Calculations on Zn5Hf3 in Cmcm, orthorhombic with r2SCAN+rVV10 yield a cell volume per atom of 17 A^3/atom.
With r2SCAN meta-GGA, we obtain for NiTi2Zr in Cmcm, orthorhombic a cell volume per atom of 17 A^3/atom.
Calculations on SnBiSbO6 in P312, trigonal with r2SCAN meta-GGA yield a cell volume per atom of 14 A^3/atom.
With r2SCAN+rVV10, we obtain for half-Heusler SnNiZr a cell volume per atom of 19 A^3/atom. In experiments on SnNiZr (F-43m), the volume is 19.04 Å³/atom (diffraction).
With r2SCAN meta-GGA, we obtain for ScNb2B6 in P6/mmm a cell volume per atom of 9 A^3/atom.
Calculations on CuIn5Te8 in P-42m with r2SCAN+rVV10 yield a cell volume per atom of 34 A^3/atom.
With r2SCAN meta-GGA, we obtain for Al4AuErGe2 in R-3m, rhombohedral a cell volume per atom of 20 A^3/atom.
Calculations on Sc2CdO4 in Fd-3m, cubic with r2SCAN meta-GGA yield a cell volume per atom of 13 A^3/atom.
Calculations on Sc2C3N6 in R-3c, rhombohedral with r2SCAN meta-GGA yield a cell volume per atom of 13 A^3/atom.
Calculations on TaNiPt2 in Pmmn with r2SCAN meta-GGA yield a cell volume per atom of 14 A^3/atom.
With r2SCAN meta-GGA, we obtain for InPd2Ba in Pmmn, orthorhombic a cell volume per atom of 26 A^3/atom.
Calculations on Fe-cordierite (Al4Fe2Si5O18) with r2SCAN+U yield a cell volume per atom of 14 A^3/atom. Experimentally, it has a volume of 13.56 Å³/atom (298 K, diffraction).
With r2SCAN meta-GGA, we obtain for rock salt ThS a cell volume per atom of 23 A^3/atom. Measurements on it find a volume of 22.80 Å³/atom (diffraction).
Calculations on Al9Pd2La3 in Immm, orthorhombic with r2SCAN meta-GGA yield a cell volume per atom of 20 A^3/atom.
Calculations on CuZn3InS5 in C2221 with r2SCAN meta-GGA yield a cell volume per atom of 20 A^3/atom.
Calculations on RhSbO4 in I41md, tetragonal with r2SCAN+U yield a cell volume per atom of 11 A^3/atom.
With r2SCAN meta-GGA, we obtain for AlPa3 in I4/mmm, tetragonal a cell volume per atom of 23 A^3/atom.
With rev-vdW-DF2, we obtain for Mg2Ga2S5 in P-3m1 a cell volume per atom of 20 A^3/atom.
Calculations on MgIn2GeN4 in I-42m with r2SCAN+rVV10 yield a cell volume per atom of 14 A^3/atom.
With r2SCAN meta-GGA, we obtain for IrSc2O6 in P321, trigonal a cell volume per atom of 12 A^3/atom.
Calculations on Hf5Ge3 in I4/mcm, tetragonal with r2SCAN meta-GGA yield a cell volume per atom of 19 A^3/atom.
Calculations on GaScO3 in P63cm, hexagonal with PBE0 yield a cell volume per atom of 11 A^3/atom.
With r2SCAN meta-GGA, we obtain for KCu4S3 in P4/mmm a cell volume per atom of 17 A^3/atom.
With r2SCAN+D4, we obtain for Ta4SeS in P4mm, tetragonal a cell volume per atom of 18 A^3/atom.
Calculations on antifluorite Ca2Ge with r2SCAN+rVV10 yield a cell volume per atom of 30 A^3/atom. When Ca2Ge (P63mc) is measured, the volume is 31.39 Å³/atom (diffraction).
With r2SCAN meta-GGA, we obtain for V4W3Al in Pmmm a cell volume per atom of 14 A^3/atom.
Calculations on ZnAlAsS in R3m with r2SCAN meta-GGA yield a cell volume per atom of 21 A^3/atom.
Calculations on Rh4FeSi2 in R-3m, rhombohedral with r2SCAN meta-GGA yield a cell volume per atom of 14 A^3/atom.
With r2SCAN meta-GGA, we obtain for AgAuO2 in P21/c a cell volume per atom of 14 A^3/atom.
Calculations on Mg2Ge2As3P in C2, monoclinic with r2SCAN meta-GGA yield a cell volume per atom of 24 A^3/atom.
Calculations on NaLaS2O8 in P-1, triclinic with r2SCAN+rVV10 yield a cell volume per atom of 12 A^3/atom. Experiment gives it a volume of 12.27 Å³/atom (diffraction).
Calculations on CuCo5S8 in F-43m with revTPSS yield a cell volume per atom of 15 A^3/atom.